DFT results

compound, symmetry, system, method, remark, result, measured
Na8GeAs4, Fd-3m, Ge vacancy, r²SCAN with HSE06 band edges, further charges may be stable, no. of unpaired electrons for defect charge +2 0.00; no. of unpaired electrons for defect charge +1 1, -
(011)-oriented SrCa3Sn2 surface, Pmc21, "top layer Sr, then CaSn, from the bulk band edges", r²SCAN, -, electron affinity χ 2.12 eV, -
(100)-oriented L21 ScCu2In surface, -, "top layer half a plane of Cu, then ScIn", r²SCAN, -, azimuthally averaged tensile surface stress 1.2 N/m, -
(001)-oriented CaBiCuSe3 surface, P21/m, "top layer Se, then BiSe", r²SCAN+rVV10, -, azimuthally averaged tensile surface stress 1.5 N/m, -
sulvanite-type Cu3TaTe4, -, "Te_{i}, in the growth that favours it most", r²SCAN+rVV10 with HSE06 band edges, further charges may be stable, "formation energy (charge +1, Fermi level at VBM) 1.95 eV; formation energy (charge 0, Fermi level at VBM) 2.60 eV; formation energy (charge -1, Fermi level at VBM) 4.39 eV; formation energy (charge -2, Fermi level at VBM) 6.78 eV", -
B-Ta2O5, -, "vanadium on the Ta site, in the growth that favours it most", r²SCAN with HSE06 band edges, further charges may be stable, formation energy with the Fermi level at midgap 1.36 eV, -
(100)-oriented HgCd2S3 surface, Cmc21, "top layer CdS, then HgS, from the bulk band edges", r²SCAN+rVV10, -, E_vac − E_VBM 6.03 eV, -
(100)-oriented NaMgAs surface, P4/nmm, "top layer NaMgAs, then NaMgAs, from the bulk band edges", r²SCAN, -, E_vac − E_VBM 4.49 eV, -
KNa2YSi6O15, Imma, "F_{O}, site 16j at 0.19 0.09 0.08, in the growth that favours it most", r²SCAN with HSE06 band edges, -, formation energy with the Fermi level at midgap 0.14 eV, -
(001)-oriented Ca5Au3 surface, I4/mcm, "top layer half a plane of Au, then 2 Ca", r²SCAN, -, vertical relaxation of surface gold (negative towards the centre of the slab) -0.69 Å, -
AlVO4, P-1, "O vacancy, site 2i at 0.16 0.37 0.67, in the growth that favours it most", r²SCAN with HSE06 band edges, further charges may be stable, "formation energy (charge +2, Fermi level at VBM) -1.69 eV; formation energy (charge +1, Fermi level at VBM) 0.41 eV; formation energy (charge 0, Fermi level at VBM) 3.96 eV", -
V3O5, P-1, -, r²SCAN+U, -, volume per atom 10.3 Å³ per atom, V3O5 (C2/c): volume 10.17 Å³/atom (diffraction)
AsP5, Cm, self-trapped electron, r²SCAN+rVV10, no self-trapped carrier was found, self-trapping energy 0.00 eV, -
calcium ferrite-type MgAl2O4, Pnma, "V_{Al}, site 4c at 0.06 0.25 0.38", HSE, further charges may be stable, (-/+) CTL above the VBM 1.34 eV; (-/+) CTL below the CBM 5.79 eV; (2-/-) CTL above the VBM 1.40 eV; (2-/-) CTL below the CBM 5.73 eV; (3-/2-) CTL above the VBM 1.97 eV; (3-/2-) CTL below the CBM 5.16 eV, -
monoclinic ZrO2, -, Cu_{i}, DD-RSH-CAM, further charges may be stable, "zero-phonon line (ZPL) for hole capture at q = +1 3.85 eV; Franck-Condon shift d_FC for capture of a hole by a center of charge +1 1.99 eV; ⟨ħω⟩ (h⁺ capture, initial q = +1) 46 meV; classical hole capture barrier from the configuration coordinate diagram (initial charge +1) 0.44 eV; free-to-bound emission peak (radiative hole capture, initial q = +1) 1.86 eV; spectral width of the emission at T = 300 K (h⁺ capture, initial q = +1) 0.85 eV", -
MgCd2S3, Cmc21, "(110) surface, ending in MgCdS2 over Cd2S2", r²SCAN, -, azimuthally averaged tensile surface stress 0.1 N/m, -